{"formula": "Na2Cu(SO4)2·2H2O", "sg": "P21/c", "measured": "volume = 10.13 Å³/atom (diffraction)", "xc": "r²SCAN", "atomic volume [Å^3/atom]": 10.0}
{"formula": "KFeO2", "sg": "Cmcm", "measured": "KFeO2 (Pbca): volume = 15.55 Å³/atom (diffraction)", "xc": "r²SCAN+U", "atomic volume [Å^3/atom]": 14.8}
{"formula": "AcPtIn2", "sg": "Cmcm, no. 63", "xc": "r²SCAN", "atomic volume [Å^3/atom]": 25.5}
{"formula": "K2Zn2Te3", "sg": "Amm2, no. 38", "xc": "r²SCAN", "atomic volume [Å^3/atom]": 38.7}
{"formula": "tetragonal bismuth oxybromide", "measured": "volume = 20.64 Å³/atom (diffraction)", "xc": "r²SCAN+rVV10", "atomic volume [Å^3/atom]": 21.0}
{"formula": "vanadium pentoxide", "sg": "Cmcm, no. 63", "measured": "V2O5 (Pmmn): volume = 12.65 Å³/atom (diffraction)", "xc": "r²SCAN+rVV10", "atomic volume [Å^3/atom]": 12.9}
{"formula": "BaSi2O2N2", "sg": "Cmc21", "measured": "BaSi2O2N2 (Pbcn): volume = 13.27 Å³/atom (diffraction)", "xc": "GGA-PBE", "atomic volume [Å^3/atom]": 13.6}
{"formula": "CoMoTeO6", "sg": "P21212, no. 18", "measured": "volume = 12.94 Å³/atom (150 K, diffraction)", "xc": "r²SCAN+U+rVV10", "atomic volume [Å^3/atom]": 12.8}
{"formula": "ferric titanate", "sg": "Cmcm, no. 63", "measured": "volume = 11.32 Å³/atom (diffraction)", "xc": "r²SCAN+U", "atomic volume [Å^3/atom]": 11.5}
{"formula": "Se", "sg": "I41/acd", "measured": "Se (P21/c): volume = 29.81 Å³/atom (299 K, diffraction)", "xc": "GGA-PBE", "atomic volume [Å^3/atom]": 50.9}
{"formula": "OsSbS", "sg": "P21/c, no. 14", "xc": "vdW-DF3-opt2", "atomic volume [Å^3/atom]": 18.8}
{"formula": "IrPSe", "sg": "Pca21", "xc": "r²SCAN", "atomic volume [Å^3/atom]": 16.6}
{"formula": "chromium(III) arsenite", "sg": "Pnma, no. 62", "xc": "r²SCAN+rVV10", "atomic volume [Å^3/atom]": 10.4}
{"formula": "BaCuScS3", "sg": "Cmcm, no. 63", "xc": "HSE", "atomic volume [Å^3/atom]": 21.4}
{"formula": "Na2LuIO6", "sg": "Pc", "xc": "GGA-PBE", "atomic volume [Å^3/atom]": 13.2}
{"formula": "Li3GdH6", "sg": "R-3, no. 148", "xc": "r²SCAN+rVV10", "atomic volume [Å^3/atom]": 10.8}